Simulation summary

Mg2SiO4 in Cmc21, at 5 GPa / rigid-ion Morse (force field) / V/N 8.9 Å³/atom [experimental value: Mg2SiO4 (Pnma) at ambient pressure: volume 10.37 Å³/atom (diffraction)]
zinc-blende CdSe in F-43m, (110) plane strained biaxially by -3% / PET-OMat-S (machine-learned potential) / V/N 28.9 Å³/atom [experimental value: unstrained CdSe (P63mc): volume 28.05 Å³/atom (diffraction)]
Ti5Mo4Al in P4/mmm / HSE06 / V/N 15.8 Å³/atom
Ta2Cu2In in I4/mmm / PET-OMAD-S (machine-learned potential) / V/N 16.3 Å³/atom
Cs3KAg2P2 in Pm / PBEsol+D3 / V/N 31.1 Å³/atom
AuSnSb2 in Cmmm, at 2 GPa / LDA / V/N 24.1 Å³/atom
PdPt3Ag in C2/c / r2SCAN+rVV10 / V/N 15.3 Å³/atom
ScAlN2 in R-3m / PET-OMAD-S (machine-learned potential) / V/N 9.7 Å³/atom
TaCoNi in Imma / mBEEF / V/N 12.2 Å³/atom
CaCuSn in P4/nmm / HISS+SOC / V/N 23.6 Å³/atom
BaTiAs2O8 in P-3 / SevenNet-0 (machine-learned potential) / V/N 15.2 Å³/atom
Zn2GeTe4 in I-4 / vdW-DF3-opt2 / V/N 29.7 Å³/atom
Si5C in P3m1, pressurized to 2 GPa / GFN1-xTB (tight binding) / V/N 17.9 Å³/atom
Mg3Rh2Ni in Cmmm / PET-OMat-S (machine-learned potential) / V/N 14.8 Å³/atom
HgHfF6 in R-3 / SevenNet-0+D3(BJ) (machine-learned potential) (remark: doubtful: it relaxed to a cell whose proportions differ from the given one's by over 8%) / V/N 16.3 Å³/atom
Ba4N2Se in Cmcm / PBEsol / V/N 27.5 Å³/atom
AuGaO2 in R-3m, at 10 GPa / PBEsol / V/N 11.3 Å³/atom
Rb3TaTeSePo2 in Cm / r2SCAN / V/N 43.6 Å³/atom
PtSe in P42/mmc / HSE06 / V/N 21.6 Å³/atom
MgZn3S3Te in P3m1 / r2SCAN / V/N 22.5 Å³/atom
Mg3Zn2O5 in R-3m, (0001) plane strained biaxially by -0.8% / rigid-ion Morse (force field) / V/N 9.2 Å³/atom
Si in P21/m / PBEsol / V/N 20.6 Å³/atom [experimental value: Si (Fd-3m): volume 20.02 Å³/atom (diffraction)]
Al6As5Sb in C222, pressurized to 3 GPa / PBEsol / V/N 23.0 Å³/atom
KGaH2 in Cmcm / PBEsol0 / V/N 17.6 Å³/atom
MgHg4Se4Te in I-4m2 / WC / V/N 30.3 Å³/atom
TiSeTe in P63mc / BEEF-vdW / V/N 27.0 Å³/atom
LiH in R3m, (0001) plane strained biaxially by -1.5% / PBEsol / V/N 7.8 Å³/atom [experimental value: unstrained LiH (Fm-3m): volume 8.16 Å³/atom (diffraction)]
TiTaW2Mo4 in P4/mmm / r2SCAN / V/N 15.9 Å³/atom
RbBeBr3 in Cmc21 / PET-OMat-S (machine-learned potential) / V/N 34.9 Å³/atom
AgMg3Zn2 in Amm2 / vdW-DF3-opt2 / V/N 17.6 Å³/atom
Al4PAs3 in Amm2, pressurized to 6 GPa / PBEsol / V/N 20.8 Å³/atom
LaCuAuAg in R3m / r2SCAN / V/N 21.7 Å³/atom